First-principles data

SrPdF6 (R-3) / N12 / volume 16.5 Å³/atom
Al$_2$O$_3$ (R3m), (0001) in-plane biaxial strain of -1.5% / WC / volume 9.0 Å³/atom; vs experimental value: unstrained Al2O3 (R-3c): volume = 8.47 Å³/atom (diffraction)
moganite (SiO$_2$), (010) in-plane biaxial strain of +1.5% / non-SCC DFTB (tight binding) / volume 13.0 Å³/atom; vs experimental value: unstrained SiO2 (C2/c): volume = 12.67 Å³/atom (298 K, diffraction)
Y$_3$Ni$_2$Au (P4/mmm) / r²SCAN / volume 20.5 Å³/atom
TiWS$_3$Se (P3m1) / r2SCAN+D3(BJ) / volume 19.1 Å³/atom
wurtzite CdSe, (11$\bar{2}$0) in-plane biaxial strain of +1.6% / Stillinger-Weber (force field) / volume 28.3 Å³/atom; vs experimental value: unstrained CdSe (P63mc): volume = 28.05 Å³/atom (diffraction)
ordered Zr$_{0.5}$Ti$_{0.5}$V$_2$ (F$\bar{4}$3m) / PET-OMat-S (machine-learned potential) / volume 15.8 Å³/atom
Hf$_4$AgCu (P4/mmm) / vdW-DF-cx / volume 19.1 Å³/atom
NaIn$_2$I$_3$ (Immm), (010) in-plane biaxial strain of -3% / PBEsol / volume 35.6 Å³/atom
ZrPd2Cd (Fm-3m) / MS2 / volume 17.4 Å³/atom
Cu$_3$Sc$_3$SiSe$_8$ (P$\bar{4}$) / PET-OMAD-S (machine-learned potential) / volume 23.8 Å³/atom
TlCu$_2$Bi (Pmmn) / r²SCAN / volume 20.6 Å³/atom
CaLa$_2$PtAl$_3$Ge$_2$ (Amm2) / MS-PBEl / volume 21.9 Å³/atom
Ca$_3$MgO$_4$ (Cmmm) / BEEF-vdW / volume 13.2 Å³/atom
TaS (I4$_1$md) / optB86b-vdW / volume 15.4 Å³/atom
PtNiGeSi (Pmc2$_1$) / HSE06 / volume 14.1 Å³/atom
ordered Si$_{0.5}$Ge$_{0.125}$Sn$_{0.375}$ (P2), [001] axis strained uniaxially by +2.4% / HSE06 / volume 25.7 Å³/atom
wurtzite MgSe, (10$\bar{1}$0) in-plane biaxial strain of -2.4% / r²SCAN / volume 25.6 Å³/atom
InGaO$_3$ (Cmc2$_1$) / PBEsol+D3(BJ) (remark: doubtful: it relaxed to a cell whose proportions differ from the given one's by over 8%) / volume 11.9 Å³/atom; vs experimental value: InGaO3 (P63/mmc): volume = 11.42 Å³/atom (diffraction)
Ta2CrMn2Re (C2/m) / r²SCAN (remark: doubtful) / volume 14.5 Å³/atom
FrRuF$_6$ (R$\bar{3}$) / SCAN+rVV10 (remark: doubtful) / volume 18.1 Å³/atom
Rb2LiIrI5Br (Cm) / PBEsol / volume 35.9 Å³/atom
LuPtP (P$\bar{6}$m2) / r2SCAN+SOC / volume 18.1 Å³/atom
HfS$_3$ (P2$_1$/m), [100] axis strained uniaxially by +3% / rVV10 / volume 21.4 Å³/atom